With r2SCAN meta-GGA, we obtain for Ni₉ZnSb₂ [I4/mmm] (I4/mmm atomic arrangement with 56% mixed pairs) a calculated band gap of 0.0 eV.

With SOGGA, we obtain for ordered Mo₀.₅W₂.₅Ir₂Ni [Cm] (-2.4% isotropic strain within the (001) plane) a density of states within about 0.4 eV of the Fermi level of 0.715 states/eV per atom.

With HSE06 hybrid DFT, we obtain for CoRhAs₂ [P2₁/m] a volume of 14 Å³/atom.

Calculations on MnFe4Ni15 [P4/mmm] with r2SCAN meta-GGA yield a formation energy of -0.1 eV/atom.

With LDA (VWN), we obtain for ordered BaS₀.₅Te₀.₅ [P4/nmm] a calculated smallest direct gap of 1.570 eV.

With HSE06 hybrid DFT, we obtain for Zr₂GeP₃ [P4̄m2] a density of states within about 0.2 eV of the Fermi level of 0.252 states/eV per atom.

Calculations on gamma′-TaCo₃ with MS0 yield a density of states within about 0.2 eV of the Fermi level of 0.535 states/eV per atom and a mean Fermi velocity of 3.228 10⁵ m/s.

With rMS-RPBEl, we obtain for LiPd₂Zn [Fm3̄m] a volume of 13 Å³/atom.

Calculations on ZrGaAl₂ [P4/mmm] with HSE06 hybrid DFT yield a formation energy of -0.5 eV/atom.

With r2SCAN+D3(BJ), we obtain for Al₂NP [R3m] (+0.8% isotropic strain within the (101̄0) plane) a volume of 15 Å³/atom.

With DFT (PBEsol), we obtain for K₂BaPtO₄ [I4̄m2] (-1% isotropic strain within the (001) plane) a volume of 17 Å³/atom.

With rVV10, we obtain for ordered ZrSe₁.₂₅S₀.₇₅ [Pm] a formation energy of -1.5 eV/atom.

Calculations on Ga₂Sn₄BiAs [Aem2] (+3.6% isotropic strain within the (001) plane) with PET-OMat-S (machine-learned potential) yield a volume of 34 Å³/atom.

Calculations on RuZn₂Cu₄ [R3m] with HSE06 hybrid DFT yield a density of states within about 0.2 eV of the Fermi level of 0.366 states/eV per atom.

With SevenNet-0 (machine-learned potential), we obtain for LuInPbCl₆ [P312] a formation energy of -1.7 eV/atom.

Calculations on GeCl₃ [R3̄] with evGW0@r2SCAN yield a calculated smallest direct gap of 7.128 eV.

Experiment gives FePt (P4/mmm) a volume of 13.70 Å³/atom (diffraction). Calculations on FePt [R3̄m] with r2SCAN meta-GGA yield a volume of 14 Å³/atom.

Calculations on Y₃Co₂Sn₃ [C2/m] with r2SCAN meta-GGA yield a formation energy of -0.5 eV/atom.

With AM05, we obtain for La₂Pt₄InPb₃ [P4̄m2] (remark: doubtful: it includes the strain energy of another functional's geometry) a formation energy of -0.5 eV/atom.

With BLYP, we obtain for PdNiSn₄ [P4/mmm] a volume of 24 Å³/atom.

Calculations on Nb₅In₃ [Cmmm] (fixed Hf₅In₃ cell) with r2SCAN-L yield a density of states within about 0.2 eV of the Fermi level of 0.873 states/eV per atom.

With MS2, we obtain for Al₂TiO₅ [Pnnm] (at 20 GPa) (remark: doubtful) a hole mass (harmonic mean over directions) of 2.888 m_e.

Calculations on AlB₄N₅ [I4̄] (+3% strain applied along the [001] axis) with HSE06 hybrid DFT yield a calculated smallest direct gap of 5.777 eV, a hole mass (harmonic mean over directions) of 0.566 m_e, an energy relative to the unstrained cell of 10.21 meV/atom and a uniaxial stress, positive in tension of 16.92 GPa.

Calculations on W2C [P-31m] (+2% biaxial strain in the (11-20) plane) with DFT-LDA yield a density of states within about 0.2 eV of the Fermi level of 0.610 states/eV per atom.